Simulation summary

- CaYNi2As2 (No. 164): PET-OMat-S (machine-learned potential) modulus of rigidity (Hill average) 41.57 GPa, polycrystalline Young's modulus (Hill) 107.3 GPa, C11 171.9 GPa, C12 91.06 GPa, C13 41.58 GPa, C33 113.2 GPa
- Cs2LiCdF6 (No. 139): SevenNet-0 (machine-learned potential) modulus of rigidity (Hill average) 6.58 GPa, polycrystalline Young's modulus (Hill) 18.33 GPa, Voigt-Reuss-Hill Poisson ratio ν_VRH 0.393, longitudinal wave velocity of the polycrystalline aggregate 2.819 km s⁻¹, shear sound speed (polycrystalline) 1.185 km s⁻¹, θ_D from the mean sound velocity 153.1 K
- CuAg (No. 141): MACE-MPA-0 (machine-learned potential) modulus of rigidity (Hill average) 16.84 GPa, polycrystalline Young's modulus (Hill) 47.89 GPa, C11 108.6 GPa, C12 108.3 GPa, C13 88.03 GPa, C33 129.8 GPa
- Mg2HgCd3S3Te3 (No. 157): LDA modulus of rigidity (Hill average) 14.89 GPa, polycrystalline Young's modulus (Hill) 40.73 GPa, maximum phonon frequency at Γ (simulation cell) 359.3 cm^-1, mixing enthalpy with respect to P3m1 MgCdSTe and P3m1 HgCdSTe 0.140 meV atom⁻¹, Voigt-Reuss-Hill Poisson ratio ν_VRH 0.368, longitudinal wave velocity of the polycrystalline aggregate 3.661 km s⁻¹
- Hf2WRu (No. 123): SevenNet-l3i5 (machine-learned potential) modulus of rigidity (Hill average) 34.55 GPa, polycrystalline Young's modulus (Hill) 97.00 GPa, C11 232.7 GPa, C12 149.4 GPa, C13 135.8 GPa, C33 209.3 GPa
- Y2ScInN4 (No. 123): PET-MAD-S 1.6 (machine-learned potential) modulus of rigidity (Hill average) 122.1 GPa, polycrystalline Young's modulus (Hill) 294.9 GPa, C11 323.3 GPa, C12 93.19 GPa, C13 87.58 GPa, C33 332.2 GPa
- CaPt3Si (No. 107): PET-OMat-S (machine-learned potential) modulus of rigidity (Hill average) 51.66 GPa, polycrystalline Young's modulus (Hill) 137.5 GPa, C11 180.5 GPa, C12 107.5 GPa, C13 103.2 GPa, C33 237.1 GPa
- Ag2SiS3 (No. 15): PET-OMat-S (machine-learned potential) modulus of rigidity (Hill average) 12.77 GPa, polycrystalline Young's modulus (Hill) 35.31 GPa, Voigt-Reuss-Hill Poisson ratio ν_VRH 0.383, longitudinal wave velocity of the polycrystalline aggregate 3.977 km s⁻¹, shear sound speed (polycrystalline) 1.732 km s⁻¹, θ_D from the mean sound velocity 207.5 K
- CaSn (Cmcm): PET-OMAD-S (machine-learned potential) modulus of rigidity (Hill average) 22.30 GPa, polycrystalline Young's modulus (Hill) 56.07 GPa, Voigt-Reuss-Hill Poisson ratio ν_VRH 0.257, longitudinal wave velocity of the polycrystalline aggregate 3.893 km s⁻¹, shear sound speed (polycrystalline) 2.226 km s⁻¹, θ_D from the mean sound velocity 238.9 K
- CaMg2P2O8 (No. 147): PBEsol modulus of rigidity (Hill average) 30.80 GPa, polycrystalline Young's modulus (Hill) 82.77 GPa, C11 137.8 GPa, C12 61.98 GPa, C13 66.64 GPa
- BaPtAu4 (No. 65): PET-OMat-S (machine-learned potential) modulus of rigidity (Hill average) 31.40 GPa, polycrystalline Young's modulus (Hill) 84.48 GPa, maximum phonon frequency at Γ (simulation cell) 160.6 cm^-1, mixing enthalpy with respect to P6/mmm BaPt5 and P6/mmm BaAu5 -28.96 meV atom⁻¹, Voigt-Reuss-Hill Poisson ratio ν_VRH 0.345, longitudinal wave velocity of the polycrystalline aggregate 3.077 km s⁻¹
- InGa5AlSb7 (No. 160): PET-OMat-S (machine-learned potential) modulus of rigidity (Hill average) 25.81 GPa, polycrystalline Young's modulus (Hill) 64.44 GPa, C11 80.42 GPa, C12 25.34 GPa, C13 20.97 GPa, C33 88.91 GPa
- Sc4Pd3PtBi4 (No. 215): HSE06 modulus of rigidity (Hill average) 44.24 GPa, polycrystalline Young's modulus (Hill) 115.6 GPa, C11 147.2 GPa, C12 76.14 GPa, C44 51.24 GPa, Voigt-Reuss-Hill Poisson ratio ν_VRH 0.307
- CsRbTe (F-43m): PET-MAD-S 1.6 (machine-learned potential) modulus of rigidity (Hill average) 5.95 GPa, polycrystalline Young's modulus (Hill) 15.26 GPa, C11 20.70 GPa, C12 7.17 GPa, C44 5.46 GPa, Voigt-Reuss-Hill Poisson ratio ν_VRH 0.282
- Li2CdSiSe2Te2 (No. 42): PET-MAD-S 1.6+D3(BJ) (machine-learned potential) modulus of rigidity (Hill average) 14.87 GPa, polycrystalline Young's modulus (Hill) 38.96 GPa, Voigt-Reuss-Hill Poisson ratio ν_VRH 0.310, longitudinal wave velocity of the polycrystalline aggregate 3.474 km s⁻¹, shear sound speed (polycrystalline) 1.823 km s⁻¹, θ_D from the mean sound velocity 204.1 K
- Ca6Se3TeS2 (No. 12): PET-OMAD-S (machine-learned potential) modulus of rigidity (Hill average) 32.86 GPa, polycrystalline Young's modulus (Hill) 80.80 GPa, Voigt-Reuss-Hill Poisson ratio ν_VRH 0.230, longitudinal wave velocity of the polycrystalline aggregate 5.051 km s⁻¹, shear sound speed (polycrystalline) 2.993 km s⁻¹, θ_D from the mean sound velocity 336.4 K
- L12 TiAl3 (Pm-3m): PET-OMAD-S (machine-learned potential) modulus of rigidity (Hill average) 58.82 GPa, polycrystalline Young's modulus (Hill) 147.0 GPa, C11 163.2 GPa, C12 65.02 GPa, C44 66.39 GPa, Voigt-Reuss-Hill Poisson ratio ν_VRH 0.249; vs observed: TiAl3 (I4/mmm): Young's modulus = 217 GPa; TiAl3 (tI8, I4/mmm): shear modulus = 93 GPa (polycrystal, average of single-crystal constants); TiAl3 (I4/mmm): Poisson's ratio = 0.196 (ultrasonic pulse echo)
- CoIr3Sb4Te4 (R3): SevenNet-0 (machine-learned potential) modulus of rigidity (Hill average) 33.24 GPa, polycrystalline Young's modulus (Hill) 90.92 GPa, maximum phonon frequency at Γ (simulation cell) 162.4 cm^-1, mixing enthalpy with respect to P213 IrSbTe and P213 CoSbTe -4.845 meV atom⁻¹, Voigt-Reuss-Hill Poisson ratio ν_VRH 0.367, longitudinal wave velocity of the polycrystalline aggregate 3.962 km s⁻¹
- AlAgCu4 (No. 216): PET-OMAD-S (machine-learned potential) modulus of rigidity (Hill average) 40.06 GPa, polycrystalline Young's modulus (Hill) 109.1 GPa, C11 172.6 GPa, C12 111.6 GPa, C44 48.10 GPa, Voigt-Reuss-Hill Poisson ratio ν_VRH 0.362
- Rb2Ra2S2O (Cm): PBEsol modulus of rigidity (Hill average) 8.24 GPa, polycrystalline Young's modulus (Hill) 21.08 GPa, maximum phonon frequency at Γ (simulation cell) 294.6 cm^-1, mixing enthalpy with respect to C2/m Rb2Ra2O3 and C2/m Rb2Ra2S3 23.26 meV atom⁻¹, Voigt-Reuss-Hill Poisson ratio ν_VRH 0.279, longitudinal wave velocity of the polycrystalline aggregate 2.452 km s⁻¹
- InB5P4As2 (P3m1): PET-OMat-S (machine-learned potential) (remark: doubtful: the cell is unstable against strain in DFT) modulus of rigidity (Hill average) 31.28 GPa, polycrystalline Young's modulus (Hill) 83.36 GPa, C11 247.4 GPa, C12 51.78 GPa, C13 18.50 GPa, C33 125.2 GPa
- In2PbICl5 (No. 1): PBEsol modulus of rigidity (Hill average) 5.00 GPa, polycrystalline Young's modulus (Hill) 12.84 GPa, maximum phonon frequency at Γ (simulation cell) 256.9 cm^-1, mixing enthalpy with respect to R3 In2PbI6 and R3 In2PbCl6 11.13 meV atom⁻¹, Voigt-Reuss-Hill Poisson ratio ν_VRH 0.283, longitudinal wave velocity of the polycrystalline aggregate 1.912 km s⁻¹
- In2BiSbSe4 (No. 10): PBEsol modulus of rigidity (Hill average) 23.39 GPa, polycrystalline Young's modulus (Hill) 59.74 GPa, Voigt-Reuss-Hill Poisson ratio ν_VRH 0.277, longitudinal wave velocity of the polycrystalline aggregate 3.340 km s⁻¹, shear sound speed (polycrystalline) 1.855 km s⁻¹, θ_D from the mean sound velocity 205.6 K
- Zr3STe3Se2 (No. 1): r2SCAN+D3(BJ) modulus of rigidity (Hill average) 20.44 GPa, polycrystalline Young's modulus (Hill) 49.53 GPa, Voigt-Reuss-Hill Poisson ratio ν_VRH 0.211